Compound  Space group  System  Functional  Remark  Result  experiment
Rb2LiInCl6  #123  -  DFT (PBEsol)  -  elastic constant C33 25.04 GPa; elastic constant C44 6.83 GPa; hole mass (harmonic mean over directions) 1.681 m_e  -
Al4C2Si  #160  -  DFT (PBE)  -  formation energy 0.2 eV per atom  -
Zn2Si2C3  #160  -  revTPSS  -  calculated band gap 0.0 eV  -
gamma-tungstic oxide  -  -  HSE06@PBE  -  calculated band gap 3.0 eV  band gap = 2.8 eV (approximate)
Cu7Al  R-3m  -2.4% biaxial strain in the (11-20) plane  EAM (force field)  -  energy relative to the unstrained cell 11.18 meV/atom; mean in-plane stress, positive in tension -6.211 GPa  -
PbSi3C2Ge2  #6  +2% strain applied along the [001] axis  DFT (PBE)  -  longest distance from Si to its first shell of neighbours 3.204 Å  -
In7GaGeSe7  #156  -  DFT (r2SCAN)  -  density of states within about 0.4 eV of the Fermi level 0.135 states/eV per atom  -
ordered Nb0.5Ta0.5Ge  #25  -  MS2  -  density of states within about 0.2 eV of the Fermi level 0.367 states/eV per atom; mean Fermi velocity 6.473 10⁵ m/s  -
ordered In0.25Sc0.25Al0.5N  #6  -  DFT (PBEsol)  -  density 4.481 g/cm³; mean distance to the nearest neighbour 1.947 Å; lattice constant a 5.242 Å; lattice constant b 3.295 Å; lattice constant c 5.787 Å; β of the conventional cell 90.18 °  -
VCoSi  #62  -3% isotropic strain within the (001) plane  DFT (PBEsol)  -  lattice constant a 5.715 Å; lattice constant b 3.414 Å; lattice constant c 6.918 Å; density 6.788 g/cm³; mean distance to the nearest neighbour 2.282 Å; shortest distance from Co to its first shell of neighbours 2.207 Å  VCoSi (Pnma): a = 5.941 Å (powder, Guinier X-ray diffraction, on the paper's own axes)
zinc-blende GaAs  F-43m  +2% biaxial strain in the (110) plane, other dimensions held  GFN1-xTB (tight binding)  -  energy relative to the unstrained cell 7.677 meV/atom; mean in-plane stress, positive in tension 2.433 GPa  -
ordered InP0.2As0.4Sb0.4  #160  -  PET-MAD-S 1.6 (machine-learned potential)  without LO-TO splitting  highest zone-center phonon 310 cm⁻¹  -
CuPt-type GaAs0.5Sb0.5  -  -  DFT (r2SCAN)  -  lattice constant a 4.178 Å; lattice constant c 20.48 Å; density 5.408 g/cm³; mean distance to the nearest neighbour 2.508 Å; shortest distance from Ga to its first shell of neighbours 2.454 Å; longest distance from Ga to its first shell of neighbours 2.655 Å  -
VSn3S8  -  2D sheet, biaxial in-plane strain ε = +0.75%  DFT (PBE)  doubtful: the cells may be in different spin or electronic states, so their differences needn't come from the stated change  work function 6.3 eV  -
Bh-ordered CoPt  -  -  DFT (r2SCAN)  doubtful: it includes the strain energy of another functional's geometry  formation energy -0.1 eV per atom  CoPt (P4/mmm): formation enthalpy = -25 kJ/mol (thermochemical compilation)
Au4C2N3F3  P-62m  -  DFT-LDA  doubtful  density of states within about 0.4 eV of the Fermi level 0.537 states/eV per atom  -